A (10$\bar{1}$0) slab of TiHfGe [P$\bar{6}$2m, #189] (18.2 Å film) was studied in GGA-PBEsol, where its WF equals 3.91 eV. Within MACE-MPA-0 (machine-learned potential), a neutral Pd-on-Ru antisite defect in Pd$_5$RuNb$_2$ [Pbam, #55] (32-atom cell, from the pure elements) is found to have a formation energy of 0.41 eV. CrSc$_2$F$_8$ [C2/m, #12] was studied in PET-OMat-S (machine-learned potential), where its softest optical mode frequency at q = 0 (negative if unstable) equals 86.74 1/cm. Within r²SCAN, a neutral missing C atom (site 1 of 7) in Ta$_4$Hf$_3$C$_7$ [P1, #1] (42-atom cell) is found to have a D(E) averaged from about 0.4 eV below to about 0.4 eV above E$_F$ of 0.229 states/eV per atom. Within r2SCAN+D3(BJ)-ATM, the (110) surface of BiAlTe3 [P21/m] (11.1 Å film) is found to have a surface energy σ of 0.30 J/m^2. Within MACE-MPA-0 (machine-learned potential), a S dopant on a P site (site 2 of 4) in Ga$_3$InP$_3$As [Cm, #8] (1 in 12) is found to have a substitution energy E$_{sub}$ of -0.23 eV. Within GGA-PBEsol, BeMgGe$_2$P$_4$ [I$\bar{4}$, #82] is found to have a cell volume per atom of 19.5 Å3/atom. Within HSE, a neutral missing Al atom in Al$_3$Ag$_2$Sr [P6/mmm, #191] (36-atom cell, from the pure elements) (remark: doubtful: it includes the strain energy of another functional's geometry) is found to have a formation energy of 1.32 eV. Sb$_2$SeTe$_2$ [Pnma, #62] was studied in r²SCAN, where its calculated maximum gap around the Fermi energy equals 0.384 eV and its calculated energy of the lowest unoccupied state relative to the highest occupied state equals 0.384 eV. In the lab, Sb2SeTe2 (alloy, R-3m) shows a band gap of 0.24 eV (300 K, infrared transmission). A Sb dopant on an As site in Pt$_5$MgAs [P4/mmm, #123] (1 in 4) was studied in WC, where its D(E) averaged from about 0.4 eV below to about 0.4 eV above E$_F$ equals 0.453 states/eV per atom. Na3MgHP2O8 [P-1] was studied in HSE, where its calculated maximum gap around the Fermi energy equals 6.859 eV and its calculated energy of the lowest unoccupied state relative to the highest occupied state equals 6.859 eV. Within HSE, a (1 1 0) slab of In$_5$AgMg$_4$ [P4/mmm, #123] (4.5 Å film) is found to have a WF of 3.97 eV. Within r2SCAN+D3(BJ)-ATM, Au substituting for Al in chalcopyrite CuAlS2 [I-42d] (1 in 8) is found to have a substitution energy E$_{sub}$ of 3.91 eV. Within HSE, a Ge dopant on a C site in Si$_2$CN$_4$ [Aea2, #41] (1 in 4) is found to have a lattice constant a of 5.483 angstrom, a b-axis length of 13.88 angstrom, a lattice constant c of 4.861 angstrom, a mean dopant–neighbour distance over the 2 closest atoms of 1.640 angstrom and a change in average atomic volume of -1.741 %. A (1 1 0) slab of NiMoTi$_2$ [P4/mmm, #123] (4.4 Å film) was studied in r²SCAN, where its calculated bandgap equals 0.00 eV. Within GGA-PBEsol, a neutral Ge-on-Si antisite in GeSiC3 [Cm] (50-atom cell, from the pure elements) (remark: doubtful: it relaxed to a cell whose proportions differ from the given one's by over 8%) is found to have a formation energy of 1.37 eV. A (1 0 0) slab of SnCa$_2$S$_4$ [Pbam, #55] (14.1 Å film) was studied in r²SCAN, where its E$_{vac}$ − E$_{VBM}$ equals 5.60 eV. Within GGA-PBEsol, RbZnInAs2 [C2/m] is found to have an orientationally averaged effective hole mass (harmonic average) of 0.581 m₀. A neutral missing Sc atom in Zn$_2$Sc [P6$_3$/mmc, #194] (36-atom cell, Zn-rich) was studied in GGA-PBEsol, where its formation energy equals 0.66 eV. An As dopant on a Te site (site 1 of 2) in SnHf$_4$Se$_8$Te$_2$ [P3m1, #156] (1 in 6) was studied in r2SCAN+D3(BJ), where its D(E) averaged from about 0.4 eV below to about 0.4 eV above E$_F$ equals 0.109 states/eV per atom. Within GGA-PBEsol, CrHf$_4$N$_3$ [P6$_3$/mmc, #194] is found to have an elastic stiffness constant C$_{13}$ of 97.78 GPa, an elastic stiffness constant C$_{33}$ of 323.4 GPa, an elastic stiffness constant C$_{44}$ of 105.1 GPa, a highest spin moment of any atom of 2.386 μB and a Poisson's ratio (Voigt–Reuss–Hill average) of 0.247. A (1 1 0) slab of Ir$_4$TiSc$_3$ [P4/mmm, #123] (10.9 Å film) was studied in r²SCAN, where its D(E) averaged from about 0.2 eV below to about 0.2 eV above E$_F$ equals 0.639 states/eV per atom. A (11$\bar{2}$0) slab of tungsten diboride [R$\bar{3}$m, #166] (7.5 Å film) was studied in r²SCAN, where its WF equals 4.92 eV. Within DFT-LDA, a Se dopant on an O site (site 1 of 9) in breyite (monocalcium silicate) [P$\bar{1}$, #2] (1 in 36) is found to have a calculated maximum gap around the Fermi energy of 3.575 eV and a calculated energy of the lowest unoccupied state relative to the highest occupied state of 3.575 eV.